Simulation summary

We ran GGA-PBEsol on kesterite-type MgCu2SnS4 (+1.5% uniaxial strain parallel to [001]) and found that its theoretical smallest direct gap is 0.342 eV. As measured, MgCu2SnS4 (I-4) has a band gap of 1.55 eV (film, optical absorption).

We ran PBE+D3(BJ) on 1T-TiSe2 and found that its density is 5.558 g/cm³, its mean distance to the nearest neighbour is 2.541 Å, its lattice constant a is 3.482 Å, its lattice constant c is 5.857 Å and its mean distance from the Ti site to its 6 nearest neighbours is 2.541 Å. When it is measured, the density is 5.26 g/cm³ (hexagonal) and a = 3.53 Å (hexagonal).

We ran GGA-PBEsol on tetragonal Sr2ZrTiO6 in I4/m, no. 87 ((110) biaxial strain, ε = -3%) and found that its energy relative to the unstrained cell is 30.22 meV/atom and its mean in-plane stress, positive in tension is -13.01 GPa.

We ran GGA-PBEsol on orthorhombic AgCd2AlS4 in Pmn2_1, no. 31 ((001) biaxial strain, ε = +2%) and found that its lattice constant a is 8.208 Å, its lattice constant b is 7.005 Å, its lattice constant c is 6.459 Å, its density is 4.364 g/cm³, its mean distance to the nearest neighbour is 2.368 Å and its shortest distance from S to its first shell of neighbours is 2.263 Å.

We ran PET-MAD-S 1.6 (machine-learned potential) on monoclinic Au4Pb2P3Sb in Cm, no. 8 and found that its volume is 24 Å³/atom.

When monoclinic ordered W0.8Mo0.2 in C2/m, no. 12 ((100) biaxial strain, ε = +2.4%) is calculated with GGA-PBE, the density of states within about 0.2 eV of the Fermi level is 0.497 states/eV per atom, the energy relative to the unstrained cell is 28.93 meV/atom and the mean in-plane stress, positive in tension is 11.60 GPa.

When rock-salt TaN is calculated with GGA-PBEsol, the density is 15.48 g/cm³, the mean distance to the nearest neighbour is 2.187 Å, the lattice constant a is 4.373 Å and the shortest distance from Ta to another atom is 2.187 Å. Measurements on it find a density of 15.6 g/cm³ (δ, fcc) and a = 4.344 Å (NaCl type).

We ran GGA-PBEsol on orthorhombic NiFe in Fmmm, no. 69 (+2% uniaxial strain parallel to [100]) and found that its lattice constant a is 5.016 Å, its lattice constant b is 6.931 Å, its lattice constant c is 10.02 Å, its density is 8.738 g/cm³, its mean distance to the nearest neighbour is 2.451 Å and its shortest distance from Fe to its first shell of neighbours is 2.442 Å. As measured, unstrained NiFe (tetrataenite, P4/mmm) has a density of 8.275 g/cm³ (calculated from cell).

We ran GGA-PBEsol on monoclinic ordered Mg0.25Zn0.75O in Cm, no. 8 (+0.5% uniaxial strain parallel to [001]) and found that its hole mass (harmonic mean over directions) is 0.617 m_e, its energy relative to the unstrained cell is 0.087 meV/atom and its uniaxial stress, positive in tension is 0.572 GPa.

We ran r²SCAN on tetragonal Hg3SeTe2 in I-4m2, no. 119 and found that its lattice constant a is 4.571 Å, its lattice constant c is 19.27 Å, its density is 7.720 g/cm³ and its mean distance to the nearest neighbour is 2.775 Å.

When hexagonal InNbC2 in P6_3mc, no. 186 ((11-20) biaxial strain, ε = +1.2%) is calculated with GGA-PBEsol, the energy relative to the unstrained cell is 2.911 meV/atom and the mean in-plane stress, positive in tension is 2.669 GPa.

When GeSi3 in P-6m2 (+1.5% biaxial strain in the (11-20) plane, other dimensions held) is calculated with Tersoff (force field), the energy relative to the unstrained cell is 6.225 meV/atom and the mean in-plane stress, positive in tension is 3.120 GPa.